Computed values

With r²SCAN, we obtain for a (110) slab of Co4MnPd (space group P2/m, monoclinic) (6.6 Å thick film) a calculated bandgap energy of 0.00 eV.
Calculations on neutral hydrogen in an interstitial position in Cd2Te5Zn3 (space group Cm, monoclinic) (30-atom simulation cell) with PBEsol+D3(BJ) (remark: doubtful: differences from other cells or methods may come from unequal k-meshes, smearings or other settings) yield a highest spin moment of any atom of 0.134 Bohr magnetons.
With r²SCAN, we obtain for a (100) slab of CuNiP2Sr (space group I-4m2, tetragonal) (12.0 Å thick film) an E_surf of 1.06 J/m^2.
Calculations on MgRh2Si (space group Cmcm, orthorhombic) with GGA-PBEsol (remark: without LO-TO splitting) yield a top zone-centre optical mode of 445 cm⁻¹.
Calculations on a (100) slab of Rh3Ru (space group I4/mmm, tetragonal) (5.7 Å thick film) with r2SCAN-L yield an E_surf of 2.54 J/m^2.
With r²SCAN, we obtain for the (10-10) surface of IrGa2 (space group P-62m) (6.1 Å film) an E_surf of 1.40 J/m^2.
With DD-RSH-CAM, we obtain for lanthanum yttrium oxide (space group R-3, rhombohedral) a calculated largest gap near EF of 6.603 eV and a calculated energy separation between the highest filled and lowest empty states of 6.603 eV.
With HISS, we obtain for a (010) slab of Br3LiSn (space group P2_1/m, monoclinic) (6.5 Å thick film) an ionization potential (IP) of 6.69 eV.
With r²SCAN, we obtain for Zn substituting for In (site 2 of 8) in In8N5As3 (space group P3m1) (1 in 24) a DOS near EF (about ±0.4 eV) of 0.088 states/eV per atom.
With r²SCAN, we obtain for a (0001) slab of Fe2Ga3 (space group P-3m1, trigonal) (4.9 Å thick film) a DOS near EF (about ±0.2 eV) of 0.641 states/eV per atom, a near-EF spin polarization of -63.92 % and a highest spin moment of any atom of 2.284 Bohr magnetons.
Calculations on a (100) slab of MgSb2Sr2 (space group Cmc2_1, orthorhombic) (9.5 Å thick film) with HISS (remark: doubtful: it includes the strain energy of another functional's geometry) yield an E_surf of 0.79 J/m^2.
With HSE, we obtain for the (100) surface of KInTe2 (space group I4/mcm) (8.6 Å film) an avg. NN distance rNN of 3.008 Å, a slab thickness between the outermost nuclei of 7.546 Å and a smallest interatomic separation of 2.806 Å.
With SevenNet-0 (machine-learned potential), we obtain for a neutral Pt vacancy (next to 2 Ag and 10 Pt) in Pt7Ag (space group Fm-3m) (32-atom cell, Ag-rich) an E_f of 0.92 eV.
With PET-OMAD-S+D3(BJ) (machine-learned potential), we obtain for a scandium substitutional on magnesium in CsK3Mg2Pb2 (space group Pm, monoclinic) (substituted fraction x = 1/8) a substitution energy of 1.06 eV.
Calculations on a (001) slab of BCa2ClN2 (space group Pnma, orthorhombic) (9.0 Å thick film) with optB88-vdW yield a calculated minimum vertical band gap of 0.272 eV. Experiment gives bulk BCa2ClN2 (Pnma) a band gap of 3.99 eV (powder, diffuse reflectance).
With HSE, we obtain for a (110) slab of Ga2Ni4SrY2 (space group C2/m, monoclinic) (7.6 Å thick film) a vacuum work function of 3.33 eV.